Simulation summary

1. C10H8Br2Fe (P21), at 4 GPa: PET-OMat-S+D3(BJ) (machine-learned potential) average volume per atom 9 Å^3/atom [expt.: C10H8Br2Fe (P21) at ambient pressure: volume 11.53 Å³/atom (100 K, diffraction)]
2. FeIn3 (P42/mnm), on the lattice of RuIn3: DFT-r2SCAN average distance from each atom to its closest neighbor 2.700 Å, Fe-site bond length averaged over the 9 nearest neighbours 2.732 Å
3. Ag2Al (Immm): DFT-r2SCAN D(E) averaged from about 0.4 eV below to about 0.4 eV above EF 0.229 states/eV per atom
4. Fe2Mn (C2/m), -1.5% strain applied along the [010] axis: PET-OMat-S (machine-learned potential) average volume per atom 11 Å^3/atom
5. CsNaTlBi (R3m): optB86b-vdW theoretical minimum direct energy gap 0.848 eV
6. In2AlSe4 (I-4), under biaxial strain of +0.75% in the (001) plane: PET-OMat-S (machine-learned potential) average volume per atom 31 Å^3/atom
7. SrAuO2 (C2/m), -1.5% strain applied along the [010] axis: DFT-r2SCAN CBM effective mass 0.53 mₑ
8. ε-TeI4, under biaxial strain of +1.2% in the (001) plane: r2SCAN+D3(BJ) theoretical electronic band gap 1.8 eV
9. HfRu4Zn2Ge (P4/mmm): DFT-PBEsol minimum optical phonon frequency ω_min at the Γ point (imaginary modes negative) 89.68 cm^-1
10. HfAu4 (I4/m), keeping the TiAu4 lattice: WC D(E) averaged from about 0.2 eV below to about 0.2 eV above EF 0.260 states/eV per atom
11. CuTi2Sb3 (P-4m2), under +3.6% shear between [100] and [001]: DFT-HSE06 theoretical electronic band gap 0.0 eV
12. NbVB2 (P2_1/m), ordered, space group P21/m, 40% unlike pairs: RPA@r2SCAN ΔE vs. Amm2 order 3.543 meV atom⁻¹
13. NbMo2CrN4 (P3m1), ordered, space group P3m1, 9% unlike pairs: SevenNet-0 (machine-learned potential) average volume per atom 10 Å^3/atom
14. HgMg4S5 (I-4), +4.5% strain applied along the [110] axis: DFT-HSE06 theoretical electronic band gap 3.3 eV
15. TaWSSe3 (P-3m1), 6 GPa: HSE06+D3(BJ) D(E) averaged from about 0.4 eV below to about 0.4 eV above EF 0.281 states/eV per atom
16. C2P2Te3 (Pnma): DFT (LDA) hole effective mass (harmonic mean over directions) 0.821 mₑ
17. Ta2Nb5 (I4/mmm), under biaxial strain of +1% in the (001) plane: PET-MAD-S 1.6 (machine-learned potential) average volume per atom 18 Å^3/atom
18. Co5Pt6 (Immm): TM net magnetization 1.1 Bohr magnetons per atom
19. PbHgSTe (I-4m2): DFT-r2SCAN volumetric mass density 8.453 g/cm³, average distance from each atom to its closest neighbor 2.924 Å, a 6.104 Å, c-axis length 11.97 Å, Hg-site bond length averaged over the 6 nearest neighbours 3.010 Å
20. CuAlS2 (R3m): AM05 average volume per atom 19 Å^3/atom [expt.: CuAlS2 (I-42d): volume 18.57 Å³/atom (diffraction)]
21. TaCu2 (I4/mmm): DFT-HSE06 D(E) averaged from about 0.2 eV below to about 0.2 eV above EF 0.664 states/eV per atom, average band velocity magnitude at EF 6.192 10⁵ m/s
22. Ga2Al4N3P3 (Cm), +1% biaxial strain in the (100) plane: DFT-PBEsol average volume per atom 15 Å^3/atom
23. Cd6S2SeTe3 (Cm): AM05 minimum optical phonon frequency ω_min at the Γ point (imaginary modes negative) 28.94 cm^-1
24. Pd2Zn3 (P-3m1), under biaxial strain of +3% in the (0001) plane: DFT (LDA) D(E) averaged from about 0.2 eV below to about 0.2 eV above EF 0.363 states/eV per atom, strain-induced change in total energy 19.35 meV atom⁻¹, mean in-plane stress (negative in compression) 6.748 GPa